DFT results

Calculations on a (1 0 0) slab of B31 nickel monosilicide (10.3 Å thin film) with PBE yield a density of states within about 0.2 eV of the Fermi energy of 0.401 states/eV per atom.
With LDA, we obtain for Sb substituting for Se in Mo2S3Se in Pmm2 (1 in 4) (remark: doubtful: the moment doesn't fit the electron count, so bands are partly filled on this k-mesh) a calculated width of the largest electronic gap close to EF of 0.608 eV and a calculated energy of the lowest unoccupied state relative to the highest occupied state of 0.000 eV. Measurements on Mo2S3Se (alloy, P63/mmc) find an optical gap of 1.79 eV (1 layer, photoluminescence).
Calculations on Cu5Pd in C2/m, #12 with PBE yield a heat of formation of -0.05 eV per atom.
With PBEsol, we obtain for the (010) surface of Ta3CN2 in Cm (8.9 Å film) a work function φ of 4.50 eV.
With LDA, we obtain for I substituting for Se (site 7 of 7) in W4Se7Te in P3m1 (1 in 21) a calculated width of the largest electronic gap close to EF of 0.551 eV and a calculated energy of the lowest unoccupied state relative to the highest occupied state of 0.000 eV.
With PBE, we obtain for a Li_In[0] center (next to 4 Ag, 3 In and 7 Li) in AgIn2Li2 in R3m, #160 (cell size N_atoms = 35) a density of states within about 0.4 eV of the Fermi energy of 0.251 states/eV per atom.
Calculations on a (0 1 0) slab of O7Sc2SiTi in Cm, #8 (4.3 Å thin film) with PBE (remark: doubtful: it includes the strain energy of another functional's geometry) yield a surface energy per unit area of 1.39 J/m².
With PBE, we obtain for Au2TlGa3 in Fmm2 a mean Ga–neighbor distance (15 nearest neighbors) of 3.301 Å.
Calculations on 2H-MoTe2 in P63/mmc with LDA yield a mean atomic volume of 24.1 Å³/atom. In experiments on it, the volume is 24.96 Å³/atom (diffraction).
With PBE, we obtain for cadmium sulphide in P63mc, #186 a unit-cell edge length a of 4.192 Å and a cell length c of 27.36 Å.
With PBE, we obtain for NbSe4Tl3 in I-43m, #217 a unit-cell edge length a of 8.041 Å.
With r2SCAN, we obtain for the (110) surface of rock-salt ZrN in Fm-3m (9.7 Å film) a density of states within about 0.2 eV of the Fermi energy of 0.363 states/eV per atom.
Calculations on a (11-20) slab of ordered Ga0.75Al0.25Sb in P3m1, #156 (4.3 Å thin film) with PBEsol yield an ionization potential of 5.19 eV.
Calculations on a Cd_Al center in ordered Ga0.5Al0.5As0.5Sb0.5 in P3m1, #156 (1 of 9 replaced) with PBEsol (remark: doubtful) yield a cell spin magnetic moment of 0.002 μ_B and a maximum spin magnetic moment on a single atom of 0.000 μ_B.
With PBEsol, we obtain for Cs3BrI2 in P4/mmm a unit-cell edge length a of 4.422 Å, a cell length c of 13.30 Å, a ρ_calc of 4.677 g/cm^3, a ⟨dNN⟩ of 3.811 Å and a separation of the closest pair of atoms of 3.750 Å.
Calculations on cubic perovskite BTO with rigid-ion Morse (force field) yield a mean atomic volume of 12.8 Å³/atom. When it is measured, the volume is 12.86 Å³/atom (diffraction).
With MACE-MPA-0 (machine-learned potential), we obtain for MgO4SnZn in Imma, #74 a bulk modulus B0 of 151 GPa.
With PBE+D3(BJ), we obtain for TaNb3S4Se4 in P3m1 (remark: doubtful) a density of states within about 0.4 eV of the Fermi energy of 0.680 states/eV per atom.
With LDA, we obtain for a (1 1 0) slab of Al2Ru in Fm-3m, #225 (12.2 Å thin film) a surface energy per unit area of 1.73 J/m².
With PBEsol, we obtain for the (100) surface of C49 HfSi2 in Cmcm (5.5 Å film) a work function φ of 4.60 eV. In experiments on HfSi2 (Cmcm), the work function is 4.51 eV (298 K).
With rSCAN, we obtain for a (1 0 0) slab of ordered Hf0.5Ti0.5O2 in I-4m2, #119 (7.7 Å thin film) a CBM depth below vacuum of 3.70 eV.
Calculations on Na2CO3 in P63/mmc with PBEsol+D3 yield a heat of formation of -1.86 eV per atom. In experiments on Na2CO3 (α), the formation enthalpy is -1130.7 kJ/mol (298 K).
Calculations on a sheet of InSSbTe2 in R3m, #160 (layer count 3) with PBEsol+D3 (remark: doubtful) yield an ionization potential of 5.20 eV.
With LDA, we obtain for bcc molybdenum a density of states within about 0.2 eV of the Fermi energy of 0.631 states/eV per atom and a Fermi velocity averaged over the Fermi surface of 7.846 10⁵ m/s.